Calculated properties

r²SCAN gives Hf3Pd3Cu2AuIn3 [Imm2] a volume of 17.3 Å³ per atom.

r2SCAN+rVV10 gives Mg2CoAl3 [P63/mmc] a volume of 15.9 Å³ per atom.

MACE-MPA-0 (machine-learned potential) gives Ag2HgSiS3Te [Cm] a volume of 25.4 Å³ per atom.

In experiments on unstrained MnSiO3 (P-1), the volume is 11.60 Å³/atom (diffraction). HSE gives manganese(II) metasilicate [R-3] (+1.6% equibiaxial strain in (0001)) a volume of 9.7 Å³ per atom.

r2SCAN0 predicts that MgCdTeS [Cm] has a volume of 28.3 Å³ per atom.

PET-MAD-S 1.6+D3(BJ) (machine-learned potential) gives BaYSe2F [P4/mmm] a volume of 27.0 Å³ per atom.

DFT-LDA predicts that K2CaH3F [Immm] (-1% equibiaxial strain in (001)) has a volume of 17.2 Å³ per atom.

rVV10 gives MnCo3Ga4 [P4/mmm] a volume of 12.5 Å³ per atom.

r2SCAN+rVV10 predicts that SnGe3O6 [R3] has a volume of 14.2 Å³ per atom.

r2SCAN+SOC gives Sr2SnPbSi [Pm] (+2.4% equibiaxial strain in (010)) a volume of 32.3 Å³ per atom.

Measurements on BaAu2P4 (Fddd) find a volume of 22.54 Å³/atom (293 K, diffraction). MACE-MPA-0 (machine-learned potential) predicts that BaAu2P4 [Fddd] has a volume of 23.6 Å³ per atom.

r²SCAN gives CuSi2P3 [Imm2] a volume of 17.8 Å³ per atom.

GGA-PBEsol predicts that AuPd [I41/amd] has a volume of 15.7 Å³ per atom.

rev-vdW-DF2 gives Ba2NF [R-3m] a volume of 23.2 Å³ per atom.

r²SCAN predicts that GeCu2O4 [C2/c] has a volume of 10.8 Å³ per atom.

HSE gives cubic perovskite BaMoO3 [Pm-3m] (-1% uniaxial strain along [111]) a volume of 12.9 Å³ per atom.

PET-OMAD-S (machine-learned potential) predicts that CaYTiPt2 [I-4m2] has a volume of 22.4 Å³ per atom.

GFN1-xTB (tight binding) predicts that In4AlN5 [Imm2] (+2.4% [010] uniaxial strain) has a volume of 16.4 Å³ per atom.

r²SCAN gives YPd [Cmcm] (+1.2% [010] uniaxial strain) a volume of 22.4 Å³ per atom.

r2SCAN+D3(BJ)-ATM predicts that RbKZnSn [P21/m] (+2.4% biaxial strain in the (001) plane) has a volume of 37.1 Å³ per atom.

When PdCu (Pm-3m) is measured, the volume is 13.34 Å³/atom (diffraction). SCAN gives B2 PdCu [Pm-3m] a volume of 13.0 Å³ per atom.

r2SCAN+rVV10 predicts that MgPd3Ni2 [P-3m1] has a volume of 13.6 Å³ per atom.

r²SCAN gives Sr2CuGa3 [Pmm2] a volume of 24.8 Å³ per atom.

PBEsol+D3 predicts that SeICl [P1] has a volume of 33.8 Å³ per atom.

GGA-PBEsol gives MoGaB4 [P6/mmm] a volume of 9.4 Å³ per atom.

In the lab, B6C (Cmcm) shows a volume of 8.21 Å³/atom (diffraction). r²SCAN gives B6C [R-3m] a volume of 7.7 Å³ per atom.

MACE-MPA-0+D3(BJ) (machine-learned potential) predicts that SrCaNI [P-3m1] (-1% biaxial strain in the (0001) plane) has a volume of 23.9 Å³ per atom.

Experimentally, CuRhO2 (R-3m) has a volume of 11.71 Å³/atom (diffraction). r²SCAN predicts that CuRhO2 [P63/mmc] has a volume of 11.8 Å³ per atom.

HSE12 gives La6InAgZn4 [I4/mmm] (-2.4% [001] uniaxial strain) a volume of 27.9 Å³ per atom.

vdW-DF3-opt1 predicts that Ti2CuAl3 [Cmmm] has a volume of 14.8 Å³ per atom.

PET-OMat-S (machine-learned potential) gives ZrNb2N3 [P4/nmm] a volume of 11.5 Å³ per atom.

Experimentally, SiO2 (P3121) has a volume of 12.56 Å³/atom (diffraction). rigid-ion Morse (force field) predicts that silicon(IV) oxide [Ibam] has a volume of 12.1 Å³ per atom.